Computed values

1. FeCoNi (space group P2/m): WC density of states within about 0.2 eV of the Fermi level 0.834 states/eV per atom, spin polarisation near the Fermi level -60.25 %, largest spin moment on one atom 2.647 μB
2. Zr3Ge3N8 (space group C2), biaxially strained by +1% in the (100) plane: r²SCAN volume 13 Å³/atom
3. Pb2CoN2 (space group I4/mmm): GGA-PBEsol (remark: not the ground state) density 9.999 g/cm³, mean distance to the nearest neighbour 2.006 Å, lattice constant a 3.799 Å, lattice constant c 11.54 Å, mean distance from the Co site to its 2 nearest neighbours 1.764 Å
4. HfZr2TiO8 (space group I-42m): PBEsol+U volume 11 Å³/atom
5. CaLa2ZrO6 (space group P21/c): GGA-PBE (remark: doubtful) hole mass (harmonic mean over directions) 2.181 m_e
6. NiAuCo2In2 (space group P3m1): SevenNet-0 (machine-learned potential) volume 15 Å³/atom
7. Li4NiHg2Sn (space group R3m): GGA-PBEsol volume 16 Å³/atom
8. CdHg3SeTe3 (space group Pmm2): RPBE volume 37 Å³/atom
9. LaScO3 (space group P3m1), lattice parameters set to LaLuO3 values: HSE calculated smallest direct gap 5.147 eV; vs measured: unstrained LaScO3 (Pnma): band gap 6.0 eV (onset of optical conductivity)
10. CuGe3Te4 (space group Cmmm): GGA-PBE calculated band gap 0.0 eV
11. Al2NP (space group P3m1): PBE+D3 (remark: doubtful: it includes the strain energy of another functional's geometry) energy of formation -0.5 eV/atom
12. Ga2TeSe, nanosheet: LDA (remark: without LO-TO splitting) top optical phonon 303 cm-1
13. CdI2-type GeSe2, lattice parameters set to SnSe2 values: optB88-vdW (remark: without LO-TO splitting) top optical phonon 233 cm-1
14. In5PAs2Sb2 (space group Cm): GGA-PBEsol energy of formation -0.1 eV/atom
15. HfZr2NbO8 (space group P2/m): GGA-PBEsol (remark: doubtful) density of states within about 0.4 eV of the Fermi level 0.332 states/eV per atom
16. HfNbN2 (space group P-6m2), lattice parameters set to HfMoN2 values: GGA-PBE lowest optical phonon at the zone centre (negative if imaginary) 141.4 cm⁻¹
17. Ga2PSb (space group P-4m2), P-4m2 ordering, 17% unlike pairs: r²SCAN density 4.997 g/cm³, mean distance to the nearest neighbour 2.498 Å, lattice constant a 4.100 Å, lattice constant c 23.10 Å
18. Sn7Ge3Si2 (space group P3m1), -0.8% uniaxial strain along [1-100]: GGA-PBE mean transverse strain 0.376 %
19. SnMoSe3Te (space group P3m1): r2SCAN+rVV10 density of states within about 0.2 eV of the Fermi level 0.280 states/eV per atom
20. Co4AlSiO8 (space group F-43m), +2.4% strain along [111], no Poisson relaxation: GGA-PBE density of states within about 0.4 eV of the Fermi level 0.586 states/eV per atom, spin polarisation near the Fermi level -90.61 %, largest spin moment on one atom 2.630 μB, energy relative to the unstrained cell 5.034 meV/atom, uniaxial stress, positive in tension 6.630 GPa
21. α-quartz SiO2 (space group P3221), +2.4% biaxial strain in the (0001) plane, other dimensions held: Tersoff (force field) energy relative to the unstrained cell 8.003 meV/atom, mean in-plane stress, positive in tension 3.838 GPa
22. LaYSc2O6 (space group P-3m1), biaxially strained by -0.5% in the (0001) plane: LAK calculated band gap 3.8 eV
23. In2Ga2AsSb3 (space group Imm2), at a pressure of 0.5 GPa: GGA-PBE volume 27 Å³/atom
24. LiTi2Te4 (space group Fd-3m): GGA-PBEsol largest spin moment on one atom 0.411 μB
25. TlAlPAs (space group P3m1): PET-OMAD-S (machine-learned potential) (remark: without LO-TO splitting) top optical phonon 370 cm-1
26. Hf4P2Se3OCl2, nanosheet: GGA-PBEsol (remark: doubtful) electron affinity 4.9 eV
27. zeta-Mn2N (space group Pbcn), -1.2% [001] uniaxial strain: GGA-PBE density of states within about 0.4 eV of the Fermi level 0.784 states/eV per atom, spin polarisation near the Fermi level 4.98 %, largest spin moment on one atom 1.845 μB, energy relative to the unstrained cell 1.130 meV/atom, uniaxial stress, positive in tension -2.929 GPa; vs measured: unstrained Mn2N (ξ-Fe2N type, Pbcn): ordered moment 1.4 μB (for Mn, 230 K, neutron diffraction)
28. FeCoPtNi (space group Pm), -2.25% strain along [100], no Poisson relaxation: r²SCAN net moment 1.4 μB/atom; vs measured: unstrained Fe0.25Co0.25Ni0.25Pt0.25 (alloy, Fm-3m): saturation moment per atom 1.456 μB (50 K, isothermal magnetization curve)
29. As4SSe3I4 (space group Pm): PBEsol+D3(BJ) mean electron mass 0.22 m_e
30. V6O7F5 (space group C2): r²SCAN calculated band gap 0.0 eV
31. delta′-Ti2N (space group I41/amd), -1.5% biaxial strain in the (100) plane: r²SCAN density of states within about 0.2 eV of the Fermi level 0.432 states/eV per atom
32. ScAlN2 (space group P4/mmm): GGA-PBEsol energy of formation -1.6 eV/atom